PET-OMat-S (machine-learned potential) gives RhRuTi6 in I4/mmm, #139 an elastic stiffness c44 of 73.64 GPa, a polycrystalline Poisson's ratio ν (Hill average) of 0.306, a longitudinal acoustic velocity (polycrystalline average) of 5.867 km s⁻¹, a speed of sound (shear waves, polycrystal) of 3.103 km s⁻¹ and a θD^el of 410.7 K. SevenNet-l3i5 (machine-learned potential) gives Ag4PtSr in P-6m2, #187 an elastic stiffness c44 of 26.70 GPa, a polycrystalline Poisson's ratio ν (Hill average) of 0.340, a longitudinal acoustic velocity (polycrystalline average) of 3.460 km s⁻¹, a speed of sound (shear waves, polycrystal) of 1.702 km s⁻¹ and a θD^el of 204.6 K. MACE-MPA-0 (machine-learned potential) predicts that Ta5WCo4 in P4/mmm (on the lattice of Ta5WMo4) has an elastic stiffness c44 of 33.32 GPa, a polycrystalline Poisson's ratio ν (Hill average) of 0.383, a longitudinal acoustic velocity (polycrystalline average) of 3.446 km s⁻¹, a speed of sound (shear waves, polycrystal) of 1.500 km s⁻¹ and a θD^el of 196.5 K. PET-OMat-S (machine-learned potential) gives 9R-ZnS an elastic stiffness c44 of 30.65 GPa, a polycrystalline Poisson's ratio ν (Hill average) of 0.290, a longitudinal acoustic velocity (polycrystalline average) of 5.442 km s⁻¹, a speed of sound (shear waves, polycrystal) of 2.957 km s⁻¹ and a θD^el of 360.5 K. In experiments on ZnS (F-43m), the transverse speed of sound is 2.78 km/s (from the shear modulus and density). In experiments on ZnS (phase not stated), the Poisson's ratio is 0.28 and the Debye temperature is 336 K (from elastic constants extrapolated to 0 K). In experiments on ZnS (β, F-43m), the longitudinal speed of sound is 5.51 km/s. SevenNet-l3i5 (machine-learned potential) gives Au4Ag in I4/m an elastic stiffness c44 of 15.91 GPa, a polycrystalline Poisson's ratio ν (Hill average) of 0.445, a longitudinal acoustic velocity (polycrystalline average) of 2.966 km s⁻¹, a speed of sound (shear waves, polycrystal) of 0.932 km s⁻¹ and a θD^el of 120.3 K. PET-OMat-S (machine-learned potential) predicts that CdHgSSe in P3m1, #156 has an elastic stiffness c44 of 13.47 GPa, a polycrystalline Poisson's ratio ν (Hill average) of 0.348, a longitudinal acoustic velocity (polycrystalline average) of 3.288 km s⁻¹, a speed of sound (shear waves, polycrystal) of 1.587 km s⁻¹ and a θD^el of 173.9 K. SevenNet-0+D3(BJ) (machine-learned potential) gives InCd2SbO6 in R3, #146 an elastic stiffness c44 of 58.18 GPa, a polycrystalline Poisson's ratio ν (Hill average) of 0.328, a longitudinal acoustic velocity (polycrystalline average) of 5.613 km s⁻¹, a speed of sound (shear waves, polycrystal) of 2.841 km s⁻¹ and a θD^el of 404.6 K. SevenNet-0+D3(BJ) (machine-learned potential) predicts that ScAl3S4F4 in P3m1 (on the lattice of Al3GaS4F4) has an elastic stiffness c44 of 2.44 GPa and a polycrystalline Poisson's ratio ν (Hill average) of 0.396. PET-MAD-S 1.6 (machine-learned potential) gives NbYCN in P-6m2, #187 an elastic stiffness c44 of 125.6 GPa, a polycrystalline Poisson's ratio ν (Hill average) of 0.227, a longitudinal acoustic velocity (polycrystalline average) of 7.470 km s⁻¹, a speed of sound (shear waves, polycrystal) of 4.442 km s⁻¹ and a θD^el of 625.8 K. PET-MAD-S 1.6 (machine-learned potential) gives Ti2ZnMgIr4 in I4/mmm, #139 an elastic stiffness c44 of 103.3 GPa, a polycrystalline Poisson's ratio ν (Hill average) of 0.312, a longitudinal acoustic velocity (polycrystalline average) of 4.850 km s⁻¹, a speed of sound (shear waves, polycrystal) of 2.534 km s⁻¹ and a θD^el of 347.4 K. SevenNet-0 (machine-learned potential) predicts that Al2OsB2 in P4/mbm, #127 has an elastic stiffness c44 of 56.66 GPa, a polycrystalline Poisson's ratio ν (Hill average) of 0.354, a longitudinal acoustic velocity (polycrystalline average) of 6.478 km s⁻¹, a speed of sound (shear waves, polycrystal) of 3.081 km s⁻¹ and a θD^el of 472.5 K. SevenNet-0 (machine-learned potential) gives Co4Pt4Ni in I4/mmm an elastic stiffness c44 of 98.95 GPa, a polycrystalline Poisson's ratio ν (Hill average) of 0.360, a longitudinal acoustic velocity (polycrystalline average) of 4.566 km s⁻¹, a speed of sound (shear waves, polycrystal) of 2.134 km s⁻¹ and a θD^el of 303.4 K. PET-OMat-S (machine-learned potential) predicts that W4V2C3N3 in P3m1, #156 (lattice fixed to that of Nb2W4C3N3) has an elastic stiffness c44 of 122.2 GPa, a polycrystalline Poisson's ratio ν (Hill average) of 0.228, a longitudinal acoustic velocity (polycrystalline average) of 6.354 km s⁻¹, a speed of sound (shear waves, polycrystal) of 3.771 km s⁻¹ and a θD^el of 562.5 K. SevenNet-l3i5 (machine-learned potential) gives FePd5 in P4/mmm an elastic stiffness c44 of 68.28 GPa, a polycrystalline Poisson's ratio ν (Hill average) of 0.374, a longitudinal acoustic velocity (polycrystalline average) of 4.583 km s⁻¹, a speed of sound (shear waves, polycrystal) of 2.054 km s⁻¹ and a θD^el of 279.4 K. PET-OMAD-S (machine-learned potential) predicts that AlCd4Ca5 in P4/mmm, #123 has an elastic stiffness c44 of 32.75 GPa, a polycrystalline Poisson's ratio ν (Hill average) of 0.270, a longitudinal acoustic velocity (polycrystalline average) of 3.853 km s⁻¹, a speed of sound (shear waves, polycrystal) of 2.164 km s⁻¹ and a θD^el of 240.9 K. PET-MAD-S 1.6 (machine-learned potential) predicts that Al6AgCuLa6Si4 in P-62m, #189 has an elastic stiffness c44 of 51.31 GPa, a polycrystalline Poisson's ratio ν (Hill average) of 0.335, a longitudinal acoustic velocity (polycrystalline average) of 4.325 km s⁻¹, a speed of sound (shear waves, polycrystal) of 2.154 km s⁻¹ and a θD^el of 254.7 K. PET-OMat-S (machine-learned potential) gives AlCdAg6 in P4/mmm, #123 an elastic stiffness c44 of 38.44 GPa and a polycrystalline Poisson's ratio ν (Hill average) of 0.383. SevenNet-0 (machine-learned potential) gives Al4ZnP4S in R3m, #160 an elastic stiffness c44 of 27.33 GPa, a polycrystalline Poisson's ratio ν (Hill average) of 0.332, a longitudinal acoustic velocity (polycrystalline average) of 6.766 km s⁻¹, a speed of sound (shear waves, polycrystal) of 3.390 km s⁻¹ and a θD^el of 412.9 K. Stillinger-Weber (force field) predicts that Zn2Hg3STe4 in R3m, #160 has an elastic stiffness c44 of 15.86 GPa, a polycrystalline Poisson's ratio ν (Hill average) of 0.356, a longitudinal acoustic velocity (polycrystalline average) of 3.068 km s⁻¹, a speed of sound (shear waves, polycrystal) of 1.452 km s⁻¹ and a θD^el of 157.8 K. PET-OMat-S (machine-learned potential) gives Ga2ZnCo9 in P4/mmm, #123 an elastic stiffness c44 of 81.61 GPa, a polycrystalline Poisson's ratio ν (Hill average) of 0.366, a longitudinal acoustic velocity (polycrystalline average) of 5.240 km s⁻¹, a speed of sound (shear waves, polycrystal) of 2.405 km s⁻¹ and a θD^el of 356.6 K. PET-OMat-S (machine-learned potential) predicts that Pd6CoTa in P-6m2, #187 has an elastic stiffness c44 of 45.99 GPa, a polycrystalline Poisson's ratio ν (Hill average) of 0.346, a longitudinal acoustic velocity (polycrystalline average) of 4.705 km s⁻¹, a speed of sound (shear waves, polycrystal) of 2.283 km s⁻¹ and a θD^el of 309.6 K. SevenNet-0 (machine-learned potential) predicts that W4Mn3 in R-3m has an elastic stiffness c44 of 23.89 GPa, a polycrystalline Poisson's ratio ν (Hill average) of 0.439, a longitudinal acoustic velocity (polycrystalline average) of 4.265 km s⁻¹, a speed of sound (shear waves, polycrystal) of 1.405 km s⁻¹ and a θD^el of 194.8 K. SevenNet-l3i5 (machine-learned potential) gives ZnBe2CdS4 in P3m1, #156 an elastic stiffness c44 of 24.77 GPa, a polycrystalline Poisson's ratio ν (Hill average) of 0.323, a longitudinal acoustic velocity (polycrystalline average) of 5.607 km s⁻¹, a speed of sound (shear waves, polycrystal) of 2.865 km s⁻¹ and a θD^el of 361.9 K. PET-MAD-S 1.6 (machine-learned potential) gives Pt2Ge3Se5 in R-3m, #166 an elastic stiffness c44 of 41.16 GPa, a polycrystalline Poisson's ratio ν (Hill average) of 0.336, a longitudinal acoustic velocity (polycrystalline average) of 3.776 km s⁻¹, a speed of sound (shear waves, polycrystal) of 1.875 km s⁻¹ and a θD^el of 231.1 K.